Calculated properties

When CdHg2Te3 (Cc, no. 9) is calculated with r2SCAN with independent particles and HSE06's gap, where absorption reaches 1 per μm, the photon energy at which the absorption coefficient reaches 1 μm⁻¹ is 0.62 eV.

When orthorhombic perovskite ZrSrO3 (Pnma, no. 62) is calculated with strained cells' stresses (r2SCAN), the input longitudinal modulus for the AMSET calculation is 279 GPa.

We ran Boltzmann equation in the hybrid HSE06 on ZnTe (temperature: 300) and found that its directionally averaged HSE06 κL at 300 K is 17.29 W/mK, its lattice contribution to the thermal conductivity at 300 K, minimized over direction (Boltzmann equation, HSE06 hybrid functional) is 17.29 W/mK, its HSE06 Boltzmann-transport lattice thermal conductivity anisotropy (highest/lowest direction) at 300 K is 1.00, its HSE06-BTE average phonon linewidth normalized by frequency at 300 K is 0.99 % and its relative coherence contribution to the lattice thermal conductivity at 300 K (BTE, HSE06) is 0.67 %. As measured, it has a thermal conductivity of 18 W/(m K) (300 K).

When Fe3ZrGe2 (P63/mmc, no. 194) is calculated with r2SCAN, the shear elastic modulus is 59 GPa and the elastic modulus (E) is 155 GPa.

When NaTa3O8 (Ibam) is calculated with r2SCAN, the net magnetization is 0.0 μB/atom.

When YBa5O6 (C2/m, no. 12) is calculated with r2SCAN, the minimum eigenvalue of the electron-phonon resistivity tensor ρe-ph at 300 K is 39.51 μΩ·cm.

When V2FeO6 (C2/m, no. 12) is calculated with r2SCAN+U, with HSE06's ε∞, the static dielectric constant κ is 15.

We ran r2SCAN on ordered Mg1.5Hg0.5Au (P4/mmm, no. 123) and found that its formation enthalpy is -0.5 eV/atom.